Computed values

We ran LAK on monoclinic NaZn2BO3F2 (#5) (at 5 GPa) and found that its computed band gap is 4.02 eV.

We ran optB88-vdW on rhombohedral sodium niobium nitride NaNbN2 (#166) (-1% uniaxial strain along [1-100]) and found that its computed band gap is 0.87 eV.

We ran HSE06@PBE on monoclinic PbGeO2 (#8) and found that its computed band gap is 2.42 eV.

We ran HSE06 on 2H-CuInO2 (#194) and found that its computed band gap is 1.67 eV.

We ran PBE on cubic Li-In-Sn compound LiIn2Sn (#225) and found that its computed band gap is 0.00 eV.

We ran PBE0@PBE on PbSn2O3 (P4/nmm) (-1.5% uniaxial strain along [001]) and found that its computed band gap is 1.42 eV.

Experiment gives BaZrO3 (perovskite, Pm-3m) at ambient pressure a band gap of 5.0 eV (powder, optical spectroscopy). When tetragonal barium zirconium oxide BaZrO3 (#99) (at 8 GPa) is calculated with r2SCAN0, the computed band gap is 5.95 eV.

When orthorhombic Mn-Ni-Sn compound Mn3Ni3Sn2 (#38) is calculated with vdW-DF-C09, the computed band gap is 0.00 eV.

We ran PBEsol on orthorhombic Co-Cu compound Co5Cu3 (#42) (-1.5% biaxial strain in the (010) plane) and found that its computed band gap is 0.00 eV.

Experimentally, SiO2 (phase not stated) has a band gap of 9.0 eV (300 K). When hexagonal SiO2 (#180) is calculated with HSE06@PBE, the computed band gap is 7.38 eV.

In the lab, unstrained Al2Cu (Al2Cu type, I4/mcm) shows a band gap of 0 eV (a metal, no gap). We ran r2SCAN on Al2Cu (P-3m1) (-1% biaxial strain in the (0001) plane) and found that its computed band gap is 0.00 eV.

We ran r2SCAN on hexagonal V2S3Se (#187) (P-6m2 order with 20% unlike pairs) and found that its computed band gap is 0.00 eV.